Simulation summary

formula  space group  case  functional  cell volume per atom [Å3/atom]  expt.
CuZr  P4/nmm  -  rev-vdW-DF2  17.3  -
β-Sn  I41/amd  -1% biaxial strain in the (001) plane  PBEsol  26.5  unstrained Sn (I41/amd): volume = 27.06 Å³/atom (298 K, diffraction)
GaBNP  P3m1  -  PBEsol  11.7  -
graphite (carbon)  P63/mmc  -  r²SCAN+rVV10  8.7  volume = 8.82 Å³/atom (diffraction)
wurtzite zinc sulfide  -  -  PET-OMat-S (machine-learned potential)  20.2  volume = 19.81 Å³/atom (diffraction)
KF  Fm-3m  -  PBEsol+D3(BJ)  17.9  volume = 19.11 Å³/atom (diffraction)
ordered BeTe0.5Se0.5  P-4m2  -  GFN1-xTB (tight binding)  19.3  -
Ta2ZrC3  I4/mmm  -  r2SCAN  11.7  -
rock-salt calcium oxide  -  at 10 GPa  r2SCAN  12.9  CaO (Fm-3m) at ambient pressure: volume = 13.92 Å³/atom (300 K, diffraction)
Li2CaSiO4  I-42m  -  rigid-ion Morse (force field)  10.5  volume = 10.33 Å³/atom (diffraction)
zinc-blende AlAs  F-43m  +1.6% biaxial strain in the (111) plane  PET-MAD-S 1.6 (machine-learned potential)  23.5  unstrained AlAs (F-43m): volume = 22.67 Å³/atom (diffraction)
zinc-blende gallium arsenide  F-43m  -2.4% uniaxial strain along [110]  PBEsol  22.7  unstrained GaAs (F-43m): volume = 22.59 Å³/atom (diffraction)